Computed values

Q: What does LDA give for TiTaAl2 (C2/m, monoclinic) (remark: without LO-TO splitting)?
A: The highest-frequency Γ mode without LO–TO splitting is 338 cm^-1.

Q: What does revTPSS give for NbVP2 (Imm2, orthorhombic) ((001)-plane biaxial strain: -1.5%)?
A: The average Fermi velocity is 2.717 10⁵ m/s.

Task: estimate the PBEsol result for RuCoAl2 (I4/mmm) (+2% uniaxial strain along [100]).
Answer: strain energy 4.543 meV/atom and σ (uniaxial, tension positive) 6.027 GPa

Q: What does PBE give for a freestanding sheet of NbSSe?
A: The lowest q = 0 optical phonon frequency ν_opt (minus sign if imaginary) is 152.2 cm^-1.

Task: estimate the r²SCAN result for Ta2Nb4CN2 (C2, monoclinic) ([001] axis strained uniaxially by -1%).
Answer: longest Nb bond length in the first coordination shell 2.175 angstrom and average Poisson strain 0.284 %

Task: estimate the PBEsol result for Mn2FeVO6 (P4/mmm).
Answer: density 5.081 g/cm^3, average nearest-neighbour interatomic distance 1.974 angstrom, unit cell dimension a 3.728 angstrom, c-axis length 7.351 angstrom and mean distance between the manganese site and the 12 closest atoms 2.630 angstrom

Task: estimate the PBEsol result for Ta2VC3 (I4/mmm, tetragonal) ((001)-plane biaxial strain: -0.75%).
Answer: V/N 10.3 Å^3/atom

Task: estimate the rVV10 result for Sr2Ni2O5 (P4/mmm, tetragonal) (remark: doubtful: it includes the strain energy of another functional's geometry).
Answer: formation enthalpy -1.89 eV per atom

Q: What does PBEsol give for MgAgAs-type TiPtGe ([001] axis strained uniaxially by +0.8%)?
A: The V/N is 17.3 Å^3/atom.

Task: estimate the r²SCAN result for GaAl5As6 (Cm, monoclinic).
Answer: V/N 22.9 Å^3/atom

Task: estimate the revPBE result for La2TiFeO6 (P4/mmm).
Answer: DOS near EF (about ±0.2 eV) 0.393 states/eV per atom and near-EF spin polarization -57.65 %

Measurements on unstrained BiCrO3 (C2/c) find a volume of 11.78 Å³/atom (7 K, diffraction).
Q: What does PET-OMat-S (machine-learned potential) give for BiCrO3 (R32, rhombohedral) ([0001] axis strained uniaxially by -2%)?
A: The V/N is 13.3 Å^3/atom.

Q: What does MACE-MPA-0 (machine-learned potential) give for KV2O5 (Pmmn) (remark: without LO-TO splitting)?
A: The highest-frequency Γ mode without LO–TO splitting is 965 cm^-1.

Q: What does PBEsol give for Ba4Mg2P3Cl3 (C2/m, monoclinic)?
A: The V/N is 31.2 Å^3/atom.

Q: What does PBE give for Nd3Fe4Ni9B2 (P6/mmm)?
A: The V/N is 13.6 Å^3/atom.

Q: What does PBEsol give for BaPbSn2O6 (P4/mmm)?
A: The calculated Eg is 0.66 eV.